{"formula": "ZnAl2GeN4", "sg": "Pmn21", "xc": "fully quasi-harmonic phonons in HSE06 (with r2SCAN's k-mesh correction)", "directionally averaged coefficient of linear thermal expansion at 300 K from HSE06 within the full quasiharmonic approximation [ppm/K]": 3.7}
{"formula": "zinc-blende GeSi", "sg": "F-43m", "xc": "fully quasi-harmonic phonons in HSE06 (with r2SCAN's k-mesh correction)", "directionally averaged coefficient of linear thermal expansion at 300 K from HSE06 within the full quasiharmonic approximation [ppm/K]": 4.1}
{"formula": "Ca6HfO8", "sg": "Fm-3m", "xc": "fully quasi-harmonic phonons in HSE06 (with r2SCAN's k-mesh correction)", "directionally averaged coefficient of linear thermal expansion at 300 K from HSE06 within the full quasiharmonic approximation [ppm/K]": 12.0}
{"formula": "B20 CoSi", "sg": "P2_13", "experimental value": "linear thermal expansion coefficient 9.8 10⁻⁶/K (300 K, dilatometry)", "xc": "fully quasi-harmonic phonons in HSE06 (with r2SCAN's k-mesh correction)", "directionally averaged coefficient of linear thermal expansion at 300 K from HSE06 within the full quasiharmonic approximation [ppm/K]": 9.0}